Task: estimate the M11-L result for Al6P5As [C222] (under 1 GPa).
Answer: theoretical bandgap energy 2.4 eV

Q: What does rev-vdW-DF2 give for FeNi2Te4 [C2/m]?
A: The theoretical bandgap energy is 0.0 eV.

Q: What does SOGGA give for Mg3CdO4 [P4/nmm]?
A: The orientationally averaged effective hole mass (harmonic average) is 0.635 mₑ.

Q: What does r2SCAN meta-GGA give for In3BP3As [R3m]?
A: The density of states within about 0.2 eV of the Fermi energy is 0.041 states/eV per atom.

Task: estimate the PET-OMAD-S (machine-learned potential) result for ZrMo2AlN4 [P3m1].
Answer: elastic constant C44 47.36 GPa, Poisson's ratio from the Hill-averaged bulk and shear moduli 0.377, longitudinal sound speed in the polycrystalline material 6.680 km/s, polycrystalline transverse sound velocity 2.966 km/s and elastic Debye temperature θD 433.8 K

Q: What does HSE06 hybrid DFT give for In4Al2NSb2As3 [Pm]?
A: The atomic volume is 26 Å³ per atom.

Task: estimate the DFT-LDA result for HgMg3SeTe3 [P3m1].
Answer: lowest optical-branch frequency at the BZ center (negative for an imaginary mode) 20.05 cm^-1

Q: What does DFT (PBEsol) give for hcp K [P63/mmc]?
A: The ρ is 0.916 g/cm^3, the mean nearest-neighbor separation is 4.606 angstrom, the a is 4.606 angstrom, the c is 7.714 angstrom and the average distance from the K site to its 12 nearest neighbors is 4.646 angstrom.
Experiment gives K (Im-3m) a density of 0.862 g/cm³ (at STP).

Task: estimate the DFT (PBEsol) result for ScSbO4 [Cmmm].
Answer: lowest optical-branch frequency at the BZ center (negative for an imaginary mode) 112.4 cm^-1, mean clamped-ion dielectric constant 4.556, orientation-averaged phonon thermal conductivity at 300 K 30.55 W m⁻¹ K⁻¹, mean κ_lat of the monoisotopic crystal at T = 300 K 30.70 W m⁻¹ K⁻¹ and polarization-averaged long-wavelength refractive index 2.135

Task: estimate the HSEsol result for 1T-niobium ditelluride.
Answer: theoretical bandgap energy 0.0 eV
In experiments on NbTe2 (phase not stated), the band gap is 0 eV (metallic, no gap).

Task: estimate the r²SCAN+SOC result for BaPd2Ag4 [I4/mmm].
Answer: atomic volume 20 Å³ per atom

Q: What does PET-OMat-S (machine-learned potential) give for Hf3V2CN4 [P3m1]?
A: The B0 is 261 GPa.

Task: estimate the HSE06+BSE result for tellurium dioxide (TeO2) [C2] (ε_biax = +3% in the (100) plane).
Answer: refractive index n at 589 nm with electron-hole interaction 2.393
Measurements on unstrained TeO2 (P41212) find a refractive index of 2.26 (at 633 nm).

Task: estimate the r²SCAN+SOC result for TaIrCu4 [F-43m] (remark: doubtful: it includes the strain energy of another functional's geometry).
Answer: formation enthalpy -0.2 eV atom⁻¹

Q: What does DFT (PBEsol) give for AlB2-type MnB2 [P6/mmm] (+1.5% uniaxial strain along [1-100], other dimensions held)?
A: The density of states within about 0.4 eV of the Fermi energy is 0.267 states/eV per atom, the maximum phonon frequency at Γ (simulation cell) is 885.5 cm^-1, the largest single-site spin moment (m_max) is 2.169 Bohr magnetons, the ΔE vs. the undeformed cell is 3.051 meV atom⁻¹ and the σ_uniaxial (tensile > 0) is 8.745 GPa.
In experiments on unstrained MnB2 (P6/mmm), the ordered moment is 2.6 μB (powder, for Mn, neutron diffraction).

Task: estimate the DFT (PBEsol) result for YScIn2N4 [R3m] (-1% strain applied along the [0001] axis).
Answer: a 3.321 angstrom, c 31.60 angstrom, ρ 6.926 g/cm^3, mean nearest-neighbor separation 2.305 angstrom, shortest Sc–neighbor distance in the first coordination shell 2.247 angstrom and longest Sc bond length in the first coordination shell 2.305 angstrom

Task: estimate the DFT (PBEsol) result for Hg3ZnTe4 [R3m].
Answer: formation enthalpy -0.2 eV atom⁻¹

Q: What does r²SCAN+rVV10 give for KNa2Au3SbP [R3m] (ε_biax = +1.6% in the (0001) plane)?
A: The theoretical minimum direct band gap is 0.736 eV.

Q: What does N12 give for InAl2P2Sb [Imm2]?
A: The atomic volume is 24 Å³ per atom.

Q: What does HSE06 hybrid DFT give for niobium (Nb) [Fddd] (under 3 GPa)?
A: The density of states within about 0.2 eV of the Fermi energy is 0.884 states/eV per atom and the Fermi-surface average of vF is 6.501 10⁵ m/s.

Q: What does HSE06 hybrid DFT give for CaCu [Pm-3m] (remark: without LO-TO splitting)?
A: The highest-frequency Γ mode without LO–TO splitting is 152 cm^-1.

Q: What does rVV10 give for Au2Bi2O2SSe [P4mm]?
A: The atomic volume is 19 Å³ per atom.

Q: What does r2SCAN meta-GGA give for Ti2Se [P6_3/mmc]?
A: The ρ is 5.513 g/cm^3, the mean nearest-neighbor separation is 2.592 angstrom, the a is 3.284 angstrom, the c is 11.27 angstrom and the average distance from the Se site to its 6 nearest neighbors is 2.592 angstrom.

Task: estimate the r2SCAN meta-GGA result for Y2Mn2CoNiGe4 [C222] (remark: without LO-TO splitting).
Answer: highest-frequency Γ mode without LO–TO splitting 284 cm^-1

Q: What does optPBE-vdW give for SrAgSi [P6_3/mmc] (remark: without LO-TO splitting)?
A: The highest-frequency Γ mode without LO–TO splitting is 264 cm^-1.

Task: estimate the DFT (PBEsol) result for AgRhS2 [R-3m].
Answer: orientationally averaged effective hole mass (harmonic average) 0.878 mₑ, polycrystalline shear modulus in the Voigt-Reuss-Hill approximation 25.41 GPa, VRH Young's modulus 70.49 GPa, elastic constant C11 136.6 GPa and elastic constant C12 61.62 GPa

Q: What does WC give for K2SCl4 [I4/mmm] (remark: without LO-TO splitting)?
A: The highest-frequency Γ mode without LO–TO splitting is 267 cm^-1.

Task: estimate the r2SCAN meta-GGA result for HgHfF6 [R-3] (remark: doubtful: it relaxed to a cell whose proportions differ from the given one's by over 8%; without LO-TO splitting).
Answer: highest-frequency Γ mode without LO–TO splitting 618 cm^-1

Task: estimate the HSE06 hybrid DFT result for LuGa3Al2P6 [P3m1].
Answer: theoretical bandgap energy 1.7 eV

Q: What does mBJ give for Cu2Al2SeSTe2 [C2] (+3% uniaxial strain along [010], other dimensions held)?
A: The theoretical bandgap energy is 1.4 eV.

Task: estimate the PET-OMAD-S (machine-learned potential) result for HgZnSeTe [Cc].
Answer: atomic volume 28 Å³ per atom

Q: What does DFT (PBEsol) give for Rb2KTeH [P4/mmm]?
A: The B0 is 16 GPa.